First-principles data

With r²SCAN, we obtain for Ga2 In3 Y2 (No. 65) a width of hyperbolic range of 0.00 eV and a mean interband ε2 from 800 to 2500 nm of 38.
Calculations on TaPtSe5 (Cmcm) with r2SCAN+rVV10 yield a formation energy of -0.60 eV/atom.
With r²SCAN, we obtain for LiDyS2 (R-3m) a mean Bader charge (Li) of 0.91 e, a mean Bader charge (Dy) of 1.95 e and a mean Bader charge (S) of -1.43 e.
Calculations on Pd7 Sn3 (No. 12) with r²SCAN yield a reflectance (450 nm) of 51 %, a reflectance (550 nm) of 58 %, a reflectance (633 nm) of 61 % and a reflectance (650 nm) of 62 %.
Calculations on As2 Hf1 Sc2 (No. 127) with r²SCAN yield an absorption of a small sphere in water (400 to 700 nm) of 14 μm²/μm³ and an absorption of a small sphere in water (700 to 1350 nm) of 6.1 μm²/μm³.
With r2SCAN+U, we obtain for NiSeO4 (Pmn21) an elastic constant (C11) of 150 GPa, an elastic constant (C12) of 54.4 GPa, an elastic constant (C13) of 54.4 GPa, an elastic constant (C22) of 144 GPa, an elastic constant (C23) of 57.5 GPa and an elastic constant (C33) of 168 GPa.
With HSE, we obtain for Ce2 K1 N3 (No. 194) a calculated band gap of 2.47 eV.
Calculations on SrTiO3 (strontium titanium oxide) (No. 194) with r²SCAN yield a formation energy of -3.41 eV/atom. Experiment gives SrTiO3 (Pm-3m) a formation enthalpy of -1671 kJ/mol (298 K, Kubaschewski's thermochemical tables).
With r2SCAN+rVV10, we obtain for C10H10N2O8 (No. 2) a nearest neighbours (H–O) of 0.97 Å, a nearest neighbours (H–N) of 1.05 Å, a nearest neighbours (C–H) of 1.08 Å, a nearest neighbours (C–O) of 1.22 Å, a nearest neighbours (C–N) of 1.30 Å and a nearest neighbours (C–C) of 1.38 Å.
With r²SCAN, we obtain for Au2TiAl (Fm-3m) a colour CIELAB (L*) of 70, a colour CIELAB (a*) of 4, a colour CIELAB (b*) of -14 and a colour CIELAB (C*) of 14.
Calculations on In1 Pd3 Ti1 (No. 15) with r²SCAN yield a reflectance (450 nm) of 53 %, a reflectance (550 nm) of 52 %, a reflectance (633 nm) of 55 % and a reflectance (650 nm) of 55 %.
With r2SCAN+rVV10, we obtain for C18H16O2 (P21/c) an electrons per atom (filled shells, C 2p) of 2.8, a band centre from the valence band top (filled shells, C 2p) of -5.03 eV, an electrons per atom (filled shells, H 1s) of 0.7, a band centre from the valence band top (filled shells, H 1s) of -5.67 eV, an electrons per atom (filled shells, O 2p) of 4.6 and a band centre from the valence band top (filled shells, O 2p) of -4.03 eV.
With r²SCAN, we obtain for B1 Er1 Fe4 (No. 191) (remark: 4f levels left out) a calculated band gap of 0.00 eV.
With r²SCAN, we obtain for GdAuSn (P63mc) a mean Bader charge (Gd) of 1.57 e, a mean Bader charge (Au) of -1.30 e and a mean Bader charge (Sn) of -0.27 e.
With r²SCAN, we obtain for Mg2CoH4 (Cmcm) a mean electron effective mass of 0.81 m_e.
With r²SCAN, we obtain for F8 Na1 Sr1 Zn2 (No. 82) a mean Bader charge (Na) of 0.92 e, a mean Bader charge (Sr) of 1.73 e, a mean Bader charge (Zn) of 1.59 e and a mean Bader charge (F) of -0.73 e.
Calculations on Ca2FeAlO5 (tetracalcium aluminoferrite) (No. 62) with r2SCAN+U yield a net magnetic moment of 0.00 μB/atom.
Calculations on Zr5Au3B (P63/mcm) with r²SCAN yield an interband ε2 (0.5 eV) of 70, an interband ε2 (0.75 eV) of 41, an interband ε2 (1 eV) of 32, an interband ε2 (1.25 eV) of 29, an interband ε2 (1.5 eV) of 32 and an interband ε2 (2 eV) of 25.
Calculations on Al5 Rh1 Y1 (No. 123) with r²SCAN yield a nearest neighbours (Rh–Al) of 2.52 Å, a nearest neighbours (Al–Al) of 2.68 Å and a nearest neighbours (Y–Al) of 3.00 Å.
Calculations on Mg3 Sn1 (No. 194) with r²SCAN yield an electrons per atom (filled shells, Sn 5s) of 1.8, a band centre from the Fermi level (filled shells, Sn 5s) of -7.63 eV, an electrons per atom (filled shells, Sn 5p) of 4.2 and a band centre from the Fermi level (filled shells, Sn 5p) of -2.94 eV.
Calculations on Al1 Ba3 O9 Sb2 (No. 164) with r²SCAN yield a reflectance (450 nm) of 8 %, a reflectance (550 nm) of 11 %, a reflectance (633 nm) of 11 % and a reflectance (650 nm) of 10 %.
Calculations on Ba2 Mg1 O14 Si4 V2 (No. 1) with r2SCAN+U yield a magnetisation of 0.15 T.
With r²SCAN, we obtain for Ag1 Ga2 Mg2 (No. 127) an absorption of a small sphere in water (400 to 700 nm) of 11 μm²/μm³ and an absorption of a small sphere in water (700 to 1350 nm) of 3.3 μm²/μm³.
With r2SCAN+rVV10, we obtain for Ag1 Ba1 La1 S2 Te1 (No. 63) a field gradient Vzz (S) of 5.54 ×10²¹ V/m², a field gradient's asymmetry (S) of 0.17, a quadrupole coupling size (S) of 9.29 MHz and a highest NQR line (S) of 4.67 MHz.
Calculations on CsFeTi2O6 (C2/c) with r2SCAN+U yield a formation energy of -2.65 eV/atom.
With r²SCAN, we obtain for Al3 Co2 Zn1 (No. 123) a states at the Fermi level of 0.22 per eV per atom.
With r²SCAN, we obtain for I1 O6 Pb1 Pd1 (No. 5) a mean Bader basin volume (Pb) of 22.1 Å³, a mean Bader basin volume (Pd) of 13.1 Å³, a mean Bader basin volume (I) of 8.9 Å³ and a mean Bader basin volume (O) of 14.4 Å³.
With r²SCAN, we obtain for La2Hf2O7 (lanthanum hafnium oxide) (No. 4) an electrons per atom (filled shells, O 2p) of 4.9 and a band centre from the valence band top (filled shells, O 2p) of -1.66 eV.
Calculations on LaIn3Te4 (R-3m) with r2SCAN+rVV10 yield a volume of 33.0 Å³/atom.
With r²SCAN, we obtain for Mo1 Ta2 Zr1 (No. 71) a volume of 18.5 Å³/atom.
Calculations on AgI (P63mc) with r2SCAN+rVV10 yield a formation energy of -0.27 eV/atom. Measurements on AgI (phase not stated) find a formation enthalpy of -61.84 kJ/mol (298 K).
With r²SCAN, we obtain for Ca2 Nb1 O6 Y1 (No. 14) a gap slope with pressure of 12.5 meV/GPa, a calculated gap slope with log volume of -1.89 eV, a calculated least direct gap slope with log volume of -1.74 eV and a hydrostatic bulk modulus of 151 GPa.